Computed values

Q: What does r2SCAN+rVV10 give for SrAs2P (C2/m, monoclinic)?
A: The shear modulus is 26 GPa and the elastic modulus (E) is 66 GPa.

Task: estimate the r2SCAN result for Ru5PtGa6 (Immm, orthorhombic).
Answer: r²SCAN adsorption energy of H -0.53 eV

Task: estimate the r2SCAN result for a (-211)-oriented surface of Ta8Nb3W2 (P-1, triclinic).
Answer: work function Φ 4.77 eV

Task: estimate the r2SCAN result for Zr5Au3 (P4/mmm) (remark: the magnetic order is undecided).
Answer: magnetization M 0.00 μB per atom

Q: What does r2SCAN give for theta-Fe3C?
A: The cell volume per atom is 9.6 A^3/atom.
When it is measured, the volume is 9.71 Å³/atom (diffraction).

Task: estimate the r2SCAN (on a learned potential's structures, which DFT didn't relax again where its forces were small, with any size correction from that potential's own relaxations) result for LuAP (LuAlO3).
Answer: 3D percolation barrier for vacancy-mediated O migration 0.74 eV

Q: What does HSE06 give for Sn6SiO8 (P63mc, hexagonal)?
A: The computed band gap Eg is 2.55 eV.

Q: What does r2SCAN give for Hf2Fe3Si (P63/mmc, hexagonal) (temperature: 1300, phases: crystal)?
A: The crystal volume V at T = 1300 K from ab initio MD is 14.81 A^3/atom.

Q: What does PBEsol give for LuPdGa2 (Cmcm, orthorhombic)?
A: The magnetization M is 0.00 μB per atom.

Task: estimate the r2SCAN result for a (001)-oriented surface of Zr5Co4Ni (P4/mmm, tetragonal).
Answer: r²SCAN adsorption energy of F -2.632 eV

Task: estimate the r2SCAN result for double perovskite Sr2CoReO6.
Answer: calculated density 7.04 g/cm3, E_hull (compound itself excluded from the hull) -10 meV per atom, energy of cohesion 5.63 eV atom⁻¹ and electronic DOS g(EF) 0.26 per eV per atom

Task: estimate the r2SCAN+rVV10 result for a (0001)-oriented surface of Ta2Mo3Si (P63/mmc, hexagonal).
Answer: surface energy 3.27 J/m2